{"formula": "monoclinic Hg2Be3Se3Te2", "sg": "Cm", "xc": "HSE06", "volume per atom [Å³ per atom]": 23.5}
{"formula": "tetragonal Ti4Pd", "sg": "I4/mmm", "xc": "r2SCAN", "volume per atom [Å³ per atom]": 16.5}
{"formula": "CuBrI", "sg": "Cmc21", "case": "at 4 GPa", "xc": "LDA", "volume per atom [Å³ per atom]": 22.0}
{"formula": "tetragonal ordered W1.5Mo1.5Pt", "sg": "P-4m2", "xc": "optPBE-vdW", "volume per atom [Å³ per atom]": 15.9}
{"formula": "cubic AgBC4P4", "sg": "P-43m", "xc": "HSE06", "volume per atom [Å³ per atom]": 27.8}
{"formula": "tetragonal TaVGe", "sg": "I4/mmm", "xc": "PBEsol", "volume per atom [Å³ per atom]": 15.0}
{"formula": "rhombohedral Ba2MgB2O6", "sg": "R-3m", "xc": "MACE-MPA-0+D3(BJ) (machine-learned potential)", "volume per atom [Å³ per atom]": 12.7, "experimental value": "volume = 12.38 Å³/atom (diffraction)"}
{"formula": "tetragonal TaW2Mo13", "sg": "P4/mmm", "xc": "PBEsol", "volume per atom [Å³ per atom]": 15.5}
{"formula": "tetragonal ordered Ba2Zn0.5Cd0.5", "sg": "P4/nmm", "xc": "PBEsol", "volume per atom [Å³ per atom]": 41.7}
{"formula": "B2 lead telluride", "case": "at 1.5 gigapascals", "xc": "HSE06", "volume per atom [Å³ per atom]": 30.3, "experimental value": "PbTe (Fm-3m) at ambient pressure: volume = 33.90 Å³/atom (diffraction)"}
{"formula": "tetragonal LaAs2O4I", "sg": "P4/mmm", "xc": "r2SCAN", "volume per atom [Å³ per atom]": 16.6}
{"formula": "hexagonal ZrIrAl", "sg": "P-62m", "xc": "PBEsol", "volume per atom [Å³ per atom]": 17.0}